DFT results

With PET-OMat-S (machine-learned potential), we obtain for a neutral Au-on-Ag antisite (11-fold site) in Au4Ag7 in P-6m2 (33-atom cell, Au-rich) a defect formation energy of -0.04 eV.
With EAM (force field), we obtain for Fe2Co2Al7 in C2/m a bulk modulus of 87 GPa.
Calculations on the (100) surface of NbCoAl in Pnma (12.1 Å film) with HSE yield a density of states within about 0.2 eV of the Fermi level of 0.573 states/eV per atom.
With r²SCAN, we obtain for the point defect K_Sr in tetragonal BaSr4Ca4 in I4/mmm (1 out of 12) a substitution energy of 0.49 eV.
With r²SCAN, we obtain for a cubic Co4AgSe8(001) slab in F-43m (slab thickness = 14.9 Å) a work function of 5.47 eV.
Calculations on a neutral P vacancy (4-fold site) in Ca2ScPt7P3 in I-4m2 (26-atom cell) with DFT-LDA yield a density of states within about 0.4 eV of the Fermi level of 0.402 states/eV per atom.
With TM, we obtain for chalcopyrite ZnSnN2 in I-42d a calculated gap between filled and empty levels of 0.069 eV.
Calculations on tetragonal FeIr2Al4 in P4/mmm with r²SCAN yield a density of states within about 0.4 eV of the Fermi level of 0.292 states/eV per atom.
Calculations on a tetragonal Hf2TiO6(001) slab in P42/mnm (slab thickness = 4.7 Å) with HLE17 yield an electron affinity of 3.19 eV.
With HSE, we obtain for the (100) surface of Ta6VFe in I4/mmm (4.5 Å film) (remark: doubtful: it includes the strain energy of another functional's geometry) a surface energy of 2.75 J/m2.
Calculations on an orthorhombic NiBiTe(100) slab in Pmn21 (slab thickness = 11.9 Å) with HSE (remark: doubtful: it includes the strain energy of another functional's geometry) yield a surface energy of 0.58 J/m2.
Calculations on a rhombohedral ScIr2Ga4(0001) slab in R-3m (slab thickness = 13.8 Å) with vdW-DF-cx (remark: doubtful: it includes the strain energy of another functional's geometry) yield a surface energy of 1.62 J/m2.
With r²SCAN, we obtain for a hexagonal IrCo3(11-20) slab in P-6m2 (slab thickness = 3.9 Å) a calculated band gap of 0.00 eV.
Calculations on the neutral point defect Vac_O (site 7 of 8) in monoclinic ordered AlTa0.5Nb0.5O4 in Cm (36-atom cell, chemical potentials of the pure elements) with r²SCAN yield a defect formation energy of 7.00 eV.
Calculations on the point defect Au_Ru in tetragonal Sc2RuAgC in P4/mmm (1 out of 6) with r²SCAN yield a lattice constant a of 4.590 Å, a lattice constant c of 3.890 Å, a mean distance from the doped site to its 2 nearest neighbours of 2.013 Å and a change in volume per atom of 1.023 %.
Calculations on a thin (001)-oriented layer of Au2Cu3 (roughly 15 Å in thickness, outermost Au sites occupied by Li) with HSEsol+SOC yield a work function of 3.03 eV.
Calculations on the neutral point defect Vac_O (site 4 of 5) in monoclinic Pb2Ti4O9F2 in C2/m (34-atom cell, chemical potentials of the pure elements) with HSE (remark: doubtful: it includes the strain energy of another functional's geometry) yield a defect formation energy of 5.56 eV.
With HSE, we obtain for the point defect Sc_Zn in wurtz-stannite Cu2ZnSiS4 (1 out of 4) a calculated widest gap near the Fermi level of 1.664 eV, a calculated gap between filled and empty levels of 0.909 eV, a net spin moment of the cell of 1 μB and a largest spin moment on one atom of 0.601 μB. Experimentally, undoped Cu2ZnSiS4 (wurtz-stannite, Pmn21) has a band gap of 2.97 eV (300 K, indirect).
Calculations on monoclinic Hg4BeSTe4 in Cm with HSE (remark: doubtful: the k-mesh, or the interpolation on it, may be too coarse) yield a volume of 30.7 Å³/atom.
With r2SCAN+SOC, we obtain for Sb substituting for Si (site 1 of 2) in Ti2Si3 in Fmmm (1 in 18) a substitution energy of 0.47 eV.
Calculations on a hexagonal ordered Hf0.5Zr0.5N(11-20) slab in P63/mmc (slab thickness = 6.3 Å) with r²SCAN yield a mean distance to the nearest neighbour of 2.119 Å, a distance between the film's outermost nuclei of 4.748 Å and a shortest distance between two atoms of 2.079 Å.
Calculations on a trigonal Fe2Co(10-10) slab in P-3m1 (slab thickness = 13.7 Å) with HSE yield a net moment of 2.52 μB/atom.
Calculations on the (100) surface of BaMnRhP2 in I-4m2 (3.9 Å film) with HISS (remark: doubtful) yield a work function of 4.13 eV.
With HSE, we obtain for the neutral point defect Vac_Co in cubic TaIrCo4 in F-43m (24-atom cell, chemical potentials of the pure elements) (remark: doubtful: it includes the strain energy of another functional's geometry) a defect formation energy of 0.18 eV.
Calculations on a neutral C vacancy in HfZr3CN3 in P4mm (32-atom cell, from the pure elements) with MS1 (remark: doubtful: it includes the strain energy of another functional's geometry) yield a defect formation energy of 1.44 eV.
With r²SCAN, we obtain for a tetragonal TiNiGe2(100) slab in P4/nmm (slab thickness = 3.7 Å) a work function of 4.60 eV.
With r²SCAN, we obtain for rhombohedral Y2PTe in R-3m a lattice constant a of 4.125 Å, a lattice constant c of 21.14 Å, a density of 5.380 g/cm³, a mean distance to the nearest neighbour of 2.888 Å and a shortest distance between two atoms of 2.805 Å.
Calculations on a neutral S vacancy (site 3 of 6) in Hf3ZrS6Se2 in P3m1 (48-atom cell) with TASK (remark: doubtful) yield a net spin moment of the cell of 1.998 μB.
With HSE, we obtain for a tetragonal MgSc4Ag5(110) slab in P4/mmm (slab thickness = 9.4 Å) a calculated band gap of 0.00 eV.
With r²SCAN, we obtain for the (10-10) surface of SrNiCu2 in R-3m (3.6 Å film) a density of states within about 0.2 eV of the Fermi level of 0.910 states/eV per atom.
Calculations on α-quartz GeO2 with MACE-MPA-0 (machine-learned potential) yield an energy of formation of -1.79 eV/atom. In the lab, GeO2 (P3221) shows a formation enthalpy of -550 kJ/mol (298 K, thermochemical tables).
With r2SCAN+rVV10, we obtain for the (10-10) surface of Rb2LiCrBr6 in P-3m1 (18.9 Å film) a net moment of 0.30 μB/atom.